Calculated properties

When CsHgBr3 (P3121) is calculated with r²SCAN+rVV10, the V$_{zz}$ at the Hg nucleus is -32.2 ×10²¹ V/m² and the quadrupole asymmetry parameter for mercury is 0.17.

We ran r2SCAN on amorphous Al0.8Si0.2O0.64N0.64 on InGaAs2 (remark: a learned potential made the glass; this method failed its lab check) and found that its mass density of the insulator is 2.888 g/cm^3 and its insulator ε$_∞$ is 3.336.

When Ti$_4$MnPd$_3$ (P4/mmm) is calculated with r2SCAN, the critical temperature for antiferromagnetic order is 161 K.

We ran r2SCAN on AgS$_2$O$_7$ (P-1) and found that its square root of the per-axis mean-square displacement (MSD) of Ag at 0 K is 0.043 angstrom, its square root of the per-axis mean-square displacement (MSD) of S at 0 K is 0.049 angstrom and its square root of the per-axis mean-square displacement (MSD) of O at 0 K is 0.070 angstrom.

We ran HSE06 + spin-orbit coupling on p-type conduction in YInF$_6$ (Fm-3m) and found that its Seebeck coefficient at 300 K and a carrier concentration of 1e+18 cm⁻³ is 824 μV/K, its Seebeck coefficient at 300 K and a carrier concentration of 1e+19 cm⁻³ is 625 μV/K, its Seebeck coefficient at 300 K and a carrier concentration of 1e+20 cm⁻³ is 427 μV/K and its Seebeck coefficient at 300 K and a carrier concentration of 1e+21 cm⁻³ is 229 μV/K.

We ran r²SCAN + spin-orbit coupling on holes in AlSe (P63/mmc) and found that its Seebeck coefficient at 900 K and a carrier concentration of 1e+21 cm⁻³ is 86 μV/K.

We ran r²SCAN+rVV10 with HSE06 band edges on Nb$_\text{V}$ in V$_2$O$_5$ (C2/m) (in equilibrium with the host's decomposition products) and found that its defect formation energy ΔH$_D$,q (q = 0, E$_F$ = E$_V$) is 0.72 eV.

Experiment gives GeTe (R3m) a shear modulus of 20 GPa (resonant ultrasound spectroscopy at room temperature), a Young's modulus of 58.5 GPa (rhombohedral, ceramic, 300 K, derived from ultrasonic sound velocities) and a Poisson's ratio of 0.25 (rhombohedral, ceramic, 300 K, derived from ultrasonic sound velocities). When alpha-GeTe is calculated with LDA, the polycrystalline shear modulus G is 35.6 GPa, the isotropic Young's modulus is 85.2 GPa, the ν (polycrystalline) is 0.197, the single-crystal elastic constant C11 is 113 GPa, the single-crystal elastic constant C12 is 19.1 GPa and the single-crystal elastic constant C13 is 27.9 GPa.

When TiCoIn (Cmcm) is calculated with r²SCAN + spin-orbit coupling, the local orbital moment on Co for spin quantisation along the a axis is 0.033 μB.

When Cs$_2$Hg$_2$GeBr$_4$ (I4/mmm) is calculated with r²SCAN+rVV10, the Hg quadrupolar coupling constant C$_Q$ (absolute value) is 210 MHz and the highest pure quadrupole resonance frequency of mercury is 105 MHz.

We ran r²SCAN with HSE06 band edges on Hg$_\text{i}$ in HgZnS$_2$ (P-4m2) (in the growth environment that most promotes this defect) (remark: further charges may be stable) and found that its defect formation energy ΔH$_D$,q (q = +2, E$_F$ = E$_V$) is -0.29 eV, its defect formation energy ΔH$_D$,q (q = +1, E$_F$ = E$_V$) is 1.22 eV and its defect formation energy ΔH$_D$,q (q = 0, E$_F$ = E$_V$) is 2.75 eV.

We ran r²SCAN+rVV10 on RbAuSe2S (C2/c) and found that its V$_{zz}$ at the Au nucleus is -49.0 ×10²¹ V/m² and its quadrupole asymmetry parameter for gold is 0.04.

When CoIn2 on GaN(0001) is calculated with r2SCAN, the specific interfacial energy is 1.19 J/m^2.

We ran r²SCAN with HSE06 band edges on W$_\text{Nb}$ in Nb$_2$MoO$_8$ (P1) (1a position (0, 0, 0), optimal growth conditions for forming this defect) (remark: further charges may be stable) and found that its defect formation energy ΔH$_D$,q (q = +1, E$_F$ = E$_V$) is -2.26 eV.

When 193Ir Mössbauer spectroscopy of IrPtB (P2$_1$/m) is calculated with r2SCAN, the Ir Mössbauer ΔE$_Q$ is -1.17 mm/s, the V$_{zz}$ at the Ir nucleus is -7.52 ×10²¹ V/m² and the quadrupole asymmetry parameter for iridium is 0.22.

We ran r²SCAN with HSE06 band edges on Si on N's site in alpha-SrCN2 (Pnma) (site 4c at 0.42 0.25 0.32) and found that its emission FWHM at 300 K for hole capture in charge state -1 is 0.57 eV.

When O vacancy in MgSeO4 (Pnma) (site 4c at 0.12 0.25 0.79) is calculated with r²SCAN with HSE06 band edges (remark: further charges may be stable), the emission linewidth at 300 K for electron capture by the +1 charge state is 0.68 eV.

When holes in double perovskite Ba2YBiO6 (Fm-3m) is calculated with HSE06 + spin-orbit coupling, the Seebeck coefficient at 600 K and a carrier concentration of 1e+18 cm⁻³ is 832 μV/K, the Seebeck coefficient at 600 K and a carrier concentration of 1e+19 cm⁻³ is 634 μV/K, the Seebeck coefficient at 600 K and a carrier concentration of 1e+20 cm⁻³ is 435 μV/K and the Seebeck coefficient at 600 K and a carrier concentration of 1e+21 cm⁻³ is 240 μV/K.

As measured, Au on SiO2 (amorphous) has a Schottky barrier for electrons of 4.05 eV (film, MOS capacitance-voltage). We ran r²SCAN+rVV10 with HSE06 band edges on Au(001) on SiO2(111) (α-cristobalite structure) and found that its n-type Schottky barrier height is 2.95 eV.

When PbCN2 (Pnma) is calculated with r²SCAN + spin-orbit coupling, the undoped conductivity σ divided by scattering time τ at 900 K is 0.00016 ×10¹⁸ per Ω m s.

We ran HSE06 + spin-orbit coupling on holes in LaAuSb2 (P4/nmm) and found that its Seebeck coefficient at 300 K and a carrier concentration of 1e+18 cm⁻³ is -12 μV/K, its Seebeck coefficient at 300 K and a carrier concentration of 1e+19 cm⁻³ is -12 μV/K and its Seebeck coefficient at 300 K and a carrier concentration of 1e+20 cm⁻³ is -14 μV/K.

We ran r2SCAN on Ni$_3$Ir (C2/m) and found that its V$_{zz}$ at the Ir nucleus is -3.52 ×10²¹ V/m², its quadrupole asymmetry parameter for iridium is 0.67, its Ir quadrupolar coupling constant C$_Q$ (absolute value) is 69.5 MHz and its highest pure quadrupole resonance frequency of iridium is 37.3 MHz.

When NiRhVS4 (Imma) is calculated with r²SCAN + spin-orbit coupling, the magnetic anisotropy energy density is 0.047 MJ/m³ and the E$_{MCA}$ is 0.017 meV per magnetic atom.

We ran r²SCAN+rVV10 and r²SCAN on ZrSnTe4 (Cmc21) and found that its polaronic hole mass is 0.44 m0.

We ran r²SCAN+rVV10 on La$_4$S$_3$ (R-3m) and found that its La 5d projected DOS at the Fermi level (states/eV per La atom) is 0.59, its La 4f projected DOS at the Fermi level (states/eV per La atom) is 0.11 and its S 3p projected DOS at the Fermi level (states/eV per S atom) is 0.044.

When CuPdPt2O6 (Cmmm) is calculated with r2SCAN (remark: elastically unstable), the C$_{44}$ is -44.8 GPa.

We ran r²SCAN+rVV10 on Rb$_3$AuH (P2$_1$/m) and found that its calculated smallest valence-to-conduction band separation at the same k-point is 0.18 eV.

We ran r2SCAN on 193Ir Mössbauer spectroscopy of Zr$_3$Ir$_2$CuZnAl$_2$ (Amm2) and found that its Ir Mössbauer ΔE$_Q$ is 6.55 mm/s, its V$_{zz}$ at the Ir nucleus is 42.4 ×10²¹ V/m² and its quadrupole asymmetry parameter for iridium is 0.07.

We ran r²SCAN + spin-orbit coupling on HfCrFe (Imma) and found that its orbital magnetic moment of hafnium with spins along [1 0 0.07] is -0.016 μB, its orbital magnetic moment of chromium with spins along [1 0 0.07] is -0.059 μB, its orbital magnetic moment of iron with spins along [1 0 0.07] is 0.038 μB, its orbital magnetic moment of hafnium with spins along [−0.15 0 1] is -0.020 μB, its orbital magnetic moment of chromium with spins along [−0.15 0 1] is -0.039 μB and its orbital magnetic moment of iron with spins along [−0.15 0 1] is 0.052 μB.

When LaTeF (P6$_3$/mmc) is calculated with HSE06 + spin-orbit coupling, the σ$_a$/τ (undoped, 600 K) is 5.1e-06 ×10¹⁸ per Ω m s and the intrinsic σ/τ along c at 600 K is 4.7e-06 ×10¹⁸ per Ω m s.

When V$_\text{Sn}^{0}$ in LaCuSn (P6$_3$/mmc) (Sn-rich) is calculated with r2SCAN, the defect formation energy (no ionic relaxation) is 3.43 eV.

When a tetragonal copper gallium sulfide (110)/cubic silicon(110) stack is calculated with r²SCAN+rVV10 with HSE06 band edges (remark: not checked against measurements), the conduction band discontinuity ΔE$_c$ (positive if higher in CuGaS$_2$) is 0.42 eV.